Within HSE06, BaMg₂S₃ (Immm, #71) is found to have a cell length a of 4.092 angstrom, a unit cell dimension b of 5.203 angstrom, a c of 12.98 angstrom, a density of 3.390 g/cm^3, an average nearest-neighbor distance of 2.617 angstrom and a shortest interatomic distance of 2.468 angstrom.
K₃Na₃Pt₃SbTe₅ (Cm, #8) (near configuration) was studied in r2SCAN, where its calculated largest eigenvalue gap in the neighborhood of the Fermi level equals 0.489 eV and its calculated energy of the lowest unoccupied state relative to the highest occupied state equals 0.489 eV.
An ultrathin sheet of CdCl2-type CoCl₂ (R3̄m, #166) (1 ML) was studied in mTASK, where its total magnetic moment per atom equals 1.00 μB/atom.
Within LDA+U, magnesium on the titanium site (Mg_{Ti}) in tetragonal perovskite BaTiO₃ (25% Mg substitution) is found to have a calculated largest eigenvalue gap in the neighborhood of the Fermi level of 2.630 eV and a calculated energy of the lowest unoccupied state relative to the highest occupied state of 0.000 eV. In the lab, undoped BaTiO3 (tetragonal, P4mm) shows a band gap of 3.3 eV.
TiAuAl (P6₃/mmc, #194) was studied in r2SCAN, where its cell length a equals 4.419 angstrom, its c equals 5.754 angstrom, its density equals 9.278 g/cm^3, its average nearest-neighbor distance equals 2.660 angstrom and its shortest interatomic distance equals 2.551 angstrom. Experimentally, it has a = 4.41 Å (diffraction).
Within r2SCAN, Ti substituting for V in VTaO4 (I-4m2) (1 in 5) is found to have an energy of substitution of -1.87 eV.
Within PBEsol, a neutral aluminum monovacancy (V_{Al}) in AlBN₂ (P4̄m2, #115) (32-atom simulation cell, with respect to the elemental phases) (remark: doubtful) is found to have a formation energy of 7.27 eV.
Within PBEsol, the (100) surface of In2Ga2S3Se3 (C2) (9.5 Å film) is found to have an electron affinity χ of 5.01 eV.
A neutral manganese-on-aluminum antisite (Mn_{Al}) in Al₂MnWO₈ (Cmmm, #65) (48-atom simulation cell, with respect to the elemental phases) was studied in r2SCAN, where its formation energy equals 2.94 eV.
Within r2SCAN, cadmium on the palladium site (Cd_{Pd}) in Pt₅Pd (P4/mmm, #123) (1 out of 4) is found to have an energy of substitution of -0.95 eV.
Within vdW-DF2, a Cu₂AlTeSe₂(100) slab (Cmc2₁, #36) (5.9 Å thick film) (remark: doubtful: it includes the strain energy of another functional's geometry) is found to have a surface energy γ of 0.39 J/m^2.
InGa₅NP₄As (R3, #146) was studied in PET-OMAD-S (machine-learned potential), where its volume per atom equals 19.6 Å³ per atom.